Q: What does DFT-HSE06 give for CsCe₂Se₆ (space group Immm, #71)?
A: The computed VBM–CBM gap is 0.00 eV.

Q: What does r2SCAN+rVV10 give for InSbSe (space group Cm, #8)?
A: The energy above the hull (EAH) is 31 meV atom⁻¹, the cohesive energy Ec is 3.12 eV per atom, the density is 5.93 g/cm^3 and the E_form (SOC) is -0.404 eV per atom.

Q: What does r2SCAN+U give for BaCaVO(PO4)2 (space group P21/c)?
A: The P–O nearest-neighbor distance is 1.51 Å, the V–O nearest-neighbor distance is 1.61 Å, the Ca–O nearest-neighbor distance is 2.31 Å and the Ba–O nearest-neighbor distance is 2.65 Å.

Q: What does DFT-r2SCAN give for W₈Fe (space group I4/mmm, #139)?
A: The second-order elastic constant C11 is 479 GPa, the second-order elastic constant C12 is 198 GPa, the second-order elastic constant C13 is 201 GPa, the second-order elastic constant C33 is 508 GPa, the second-order elastic constant C44 is 145 GPa and the second-order elastic constant C66 is 145 GPa.

Task: estimate the r2SCAN+rVV10 result for C₁₁H₁₂Cl₃N₂O₂PS (space group P1̄, #2).
Answer: effective mass of electrons at an angle of 14° to the crystallographic a axis 3.6 m_e, electron effective mass at 11° from [011̄] 11 m_e and me* at 24° from the (010) plane normal 19 m_e

Q: What does r2SCAN+rVV10 give for KF·4H₂O (space group P2₁/c, #14)?
A: The electron effective mass along b is 0.57 m_e and the conduction-band effective mass normal to that direction is 0.58 m_e.

Q: What does DFT-r2SCAN give for La₂WCrC₃ (space group Cm, #8)?
A: The plasma energy is 1.96 eV, the RMS Fermi velocity is 2.26 ×10⁵ m/s, the product of electrical resistivity ρ and carrier mean free path λ is 31.2 ×10⁻¹⁶ Ω m², the minimum plasma frequency is 1.50 eV, the plasma frequency along the direction where it is highest is 2.42 eV and the ρλ along the most favorable axis is 21.1 ×10⁻¹⁶ Ω m².

Task: estimate the DFT-r2SCAN result for Na₃Bi₂InS₆ (space group C2/m, #12).
Answer: computed minimum direct energy gap 2.33 eV and computed Eg (with SOC) 1.57 eV

Task: estimate the r2SCAN+U result for LiVSi2O6 (space group C2/c).
Answer: effective mass of electrons at an angle of 5° to the crystallographic a axis 30 m_e and electron effective mass along b 40 m_e

Q: What does DFT-r2SCAN give for MnCo₃H₄ (space group Pm3̄m, #221)?
A: The interband imaginary permittivity ε″ at 3 eV is 12 and the interband imaginary permittivity ε″ at 5 eV is 4.8.

Task: estimate the DFT-r2SCAN result for Sc₈C₃O₄N (space group R3̄m, #166).
Answer: C-site Vzz 0.24 ×10²¹ V/m², quadrupole asymmetry parameter for carbon 0.20, N-site Vzz 0.76 ×10²¹ V/m², quadrupole asymmetry parameter for nitrogen 0.00, absolute value of eQV_zz/h at the nitrogen nucleus 0.376 MHz and N NQR frequency ν_NQR (highest line) 0.282 MHz

Q: What does DFT-r2SCAN give for Sc5MgAs6 (space group C2/m)?
A: The ΔHf is -1.38 eV per atom.

Q: What does DFT-r2SCAN give for PtAuIn (space group Pmc2₁, #26)?
A: The interband imaginary permittivity ε″ at 0.5 eV is 46, the interband imaginary permittivity ε″ at 0.75 eV is 15, the interband imaginary permittivity ε″ at 1 eV is 6.5, the interband imaginary permittivity ε″ at 1.25 eV is 5.5, the interband imaginary permittivity ε″ at 1.5 eV is 8.1 and the interband imaginary permittivity ε″ at 2 eV is 11.

Q: What does r2SCAN+rVV10 give for C₁₂H₉NO₄ (space group P1̄, #2)?
A: The ΔHf is -0.27 eV per atom.

Task: estimate the DFT-HSE06 result for kagome iron monostannide.
Answer: computed VBM–CBM gap 0.00 eV
Measurements on it find a band gap of 0 eV (metallic, no gap).

Q: What does r2SCAN+rVV10 give for C₁₆H₁₄F₃N₃O₃ (space group P1̄, #2)?
A: The ΔHf is -0.38 eV per atom.

Task: estimate the r2SCAN+U result for TlNp₂Cl₇ (space group C2/m, #12).
Answer: Tl-site Vzz -13.1 ×10²¹ V/m² and quadrupole asymmetry parameter for thallium 0.83

Q: What does DFT-HSE06 give for Sr₃Fe₂TeO₉ (space group P3̄c1, #165)?
A: The computed minimum direct energy gap is 4.06 eV and the computed Eg (with SOC) is 4.05 eV.

Q: What does DFT-r2SCAN give for Sr₂IrSi₃ (space group Fmmm, #69)?
A: The unscreened intraband plasma energy is 3.17 eV, the smallest principal Drude plasma energy ħω_p is 0.88 eV, the ħω of the lowest plasmon is 2.41 eV, the photon-energy span of the clear window above the plasmon is 0.00 eV, the plasmonic FOM (−Re ε/Im ε) at 633 nm is 0.15 and the total solar absorptance of an opaque surface is 50 %.

Task: estimate the DFT-r2SCAN result for ZrCoBN (space group P4/nmm, #129).
Answer: optical absorption per unit volume of a small spherical particle in water between 400 and 700 nm 14 μm²/μm³ and optical absorption per unit volume of a small spherical particle in water between 700 and 1350 nm 7.4 μm²/μm³

Q: What does r2SCAN+U give for AgCu2F6 (space group C2/m)?
A: The maximum sphere-projected spin moment is 0.79 μB.

Q: What does r2SCAN+rVV10 give for the Mössbauer hyperfine parameters of 121Sb in Y₆GeSb₂Se₃ (space group C2/m, #12)?
A: The Sb Mössbauer shift δ (w.r.t. InSb) is 1.66 mm/s, the quadrupolar coupling constant at the Sb nucleus is -0.94 mm/s, the Sb-site Vzz is 2.14 ×10²¹ V/m² and the quadrupole asymmetry parameter for antimony is 0.25.

Task: estimate the DFT-r2SCAN result for La₃Hf₂O₄N₃ (space group Imm2, #44).
Answer: energy separation ΔE to the next valence band 0.20 eV

Task: estimate the DFT-r2SCAN result for YAuGa₃ (space group I4̄m2, #119).
Answer: Ga–Ga nearest-neighbor distance 2.39 Å, Au–Ga nearest-neighbor distance 2.58 Å and Y–Ga nearest-neighbor distance 3.19 Å

Task: estimate the DFT-r2SCAN result for Cu₂(CH₄N₂S)(CN)₂ (space group P2₁, #4).
Answer: bulk modulus divided by modulus of rigidity 2.39, longitudinal sound velocity vL 3.67 km s⁻¹, transverse speed of sound 1.90 km s⁻¹, average sound velocity 2.13 km s⁻¹, Debye temperature 276 K and minimum lattice thermal conductivity 0.79 W/(m·K)

Q: What does DFT-r2SCAN give for CmAtO₅ (space group C2/c, #15)?
A: The average QTAIM atomic volume of Cm is 16.6 Å3, the average Bader volume per At atom is 12.1 Å3 and the average Bader volume per O atom is 16.1 Å3.

Q: What does r2SCAN+rVV10 give for Cs2Cu2HgCl6 (space group C2/m)?
A: The electron effective mass m* is 0.30 m_e.

Q: What does DFT-r2SCAN give for In5Al (space group P4/mmm)?
A: The worst-axis ρ0λ is 9.06 ×10⁻¹⁶ Ω m².

Q: What does DFT-r2SCAN give for LiCa2InGe2 (space group Pnma)?
A: The ΔHf is -0.68 eV per atom.

Q: What does DFT-r2SCAN give for Ge₂TaNbS₄ (space group P6̄m2, #187)?
A: The computed Eg (with SOC) is 0.00 eV.

Task: estimate the DFT-r2SCAN result for Ti₄NbCo₃ (space group Pmmm, #47).
Answer: Nb-site Vzz 4.76 ×10²¹ V/m², quadrupole asymmetry parameter for niobium 0.61, absolute value of eQV_zz/h at the niobium nucleus 36.9 MHz and Nb NQR frequency ν_NQR (highest line) 5.95 MHz

Task: estimate the DFT-r2SCAN result for Zr₅Sn₃S (space group P6₃/mcm, #193).
Answer: lightness in the CIE L*a*b* color space 74, a* 3, CIELAB b* 2 and CIE 1976 a,b chroma 3